Q: What does PET-OMAD-S (machine-learned potential) give for ordered ZnS₀.₅Se₀.₅ in Pmn2₁ (+0.8% (010) biaxial strain)?
A: The V/N is 20.9 Å³ per atom.

Task: estimate the DFT-r2SCAN result for Pt₃Ge in Fm3̄m (pressure: 15 GPa).
Answer: V/N 14.6 Å³ per atom

Q: What does DFT-r2SCAN give for KI in Fm3̄m (pressure: 6 GPa)?
A: The V/N is 34.6 Å³ per atom.
Experiment gives KI (Fm-3m) at ambient pressure a volume of 43.78 Å³/atom (diffraction).

Q: What does SevenNet-l3i5 (machine-learned potential) give for ScTl₃F₆ in Fm3̄m?
A: The V/N is 20.7 Å³ per atom.

Task: estimate the PBE+D3(BJ) result for tetragonal AgI in P4/nmm.
Answer: V/N 30.2 Å³ per atom
In experiments on AgI (P6mm), the volume is 34.45 Å³/atom (diffraction).

Q: What does DFT-PBE give for ordered TiSi₀.₆₂₅Ge₀.₃₇₅ in C2/m (-2% (100) biaxial strain)?
A: The V/N is 15.1 Å³ per atom.

Q: What does DFT-PBE give for γ-Ni?
A: The V/N is 10.9 Å³ per atom.
When it is measured, the volume is 10.94 Å³/atom (diffraction).

Task: estimate the PET-OMat-S (machine-learned potential) result for α-Ti.
Answer: V/N 17.3 Å³ per atom
In experiments on it, the volume is 17.66 Å³/atom (diffraction).

Task: estimate the GFN1-xTB (tight binding) result for SnSi2Ge3 in Cc (-0.75% biaxial strain in the (001) plane).
Answer: V/N 24.2 Å³ per atom

Task: estimate the DFT-PBEsol result for Si₂CGe in P3m1 (-1% (0001) biaxial strain).
Answer: V/N 14.7 Å³ per atom

Q: What does DFT-PBE give for VTi₂ZrSi₄ in Pmm2 (pressure: 4 GPa)?
A: The V/N is 15.0 Å³ per atom.

Task: estimate the DFT-PBE result for RuTa₂N₃ in P6̄2m.
Answer: V/N 11.2 Å³ per atom

Q: What does PET-MAD-S 1.6 (machine-learned potential) give for Sn3GeO8 in I-42m (+1.2% biaxial strain in the (001) plane)?
A: The V/N is 11.0 Å³ per atom.

Task: estimate the DFT-PBEsol result for CoFe₄Mn₃ in C2/m (ε_[100] = +2%, uniaxial) (remark: doubtful).
Answer: V/N 10.9 Å³ per atom

Task: estimate the DFT-PBE result for MoNb₇N₈ in Pmm2 (-1.6% (010) biaxial strain).
Answer: V/N 10.4 Å³ per atom

Task: estimate the DFT-PBE result for Ni₂Ge in P6₃/mmc (pressure: 5 GPa).
Answer: V/N 11.6 Å³ per atom

Task: estimate the DFT-r2SCAN result for MgBaF₂I₂ in Cm.
Answer: V/N 27.8 Å³ per atom

Task: estimate the PET-MAD-S 1.6 (machine-learned potential) result for ordered Sc₀.₇₅Al₀.₂₅N in Pm3̄m.
Answer: V/N 10.7 Å³ per atom

Q: What does rev-vdW-DF2 give for SnReS₂Se₂ in P3m1?
A: The V/N is 21.8 Å³ per atom.

Q: What does PET-OMAD-S (machine-learned potential) give for Zr2CSi in Pmc21?
A: The V/N is 14.3 Å³ per atom.

Task: estimate the PBE+D3(BJ) result for Sn₃TiS₅Se₃ in P3m1 (ε_[11̄00] = +2.4%, uniaxial).
Answer: V/N 22.9 Å³ per atom

Task: estimate the DFT (LDA) result for Ni₂OSBr₂ in Pmm2.
Answer: V/N 17.4 Å³ per atom

Q: What does DFT-PBEsol give for MgCdZn8O10 in P3m1?
A: The V/N is 12.2 Å³ per atom.

Q: What does DFT-PBEsol give for zinc-blende ZnS in F-43m?
A: The V/N is 19.2 Å³ per atom.
Measurements on it find a volume of 20.51 Å³/atom (diffraction).

Task: estimate the DFT-PBE result for Sr2CaTi2O7 in I4mm (+0.75% uniaxial strain along [001]).
Answer: V/N 13.0 Å³ per atom

Q: What does rigid-ion Morse (force field) give for anatase-type SnO₂?
A: The V/N is 13.2 Å³ per atom.
In experiments on SnO2 (P42/mnm), the volume is 11.91 Å³/atom (diffraction).

Q: What does SevenNet-0+D3(BJ) (machine-learned potential) give for HfSiO4 in F-43m?
A: The V/N is 23.2 Å³ per atom.
As measured, HfSiO4 (I41/amd) has a volume of 10.73 Å³/atom (diffraction).

Task: estimate the DFT-PBEsol result for MgFeF4 in Cmmm.
Answer: V/N 11.4 Å³ per atom

Q: What does PET-OMat-S (machine-learned potential) give for Sn₃Al₅Au₄ in P4̄2m?
A: The V/N is 21.0 Å³ per atom.

Q: What does DFT (LDA) give for ordered NaPbCl₁.₅I₁.₅ in P4̄m2 (pressure: 1 GPa)?
A: The V/N is 36.9 Å³ per atom.

Task: estimate the PET-OMat-S (machine-learned potential) result for SiC in Imm2 (-3% (001) biaxial strain).
Answer: V/N 10.6 Å³ per atom
As measured, unstrained SiC (24-layer polytype, R3m) has a volume of 10.37 Å³/atom (diffraction).

Q: What does DFT-PBE give for ordered In₀.₇₅Ga₀.₂₅P₀.₅As₀.₅ in Cm?
A: The V/N is 26.5 Å³ per atom.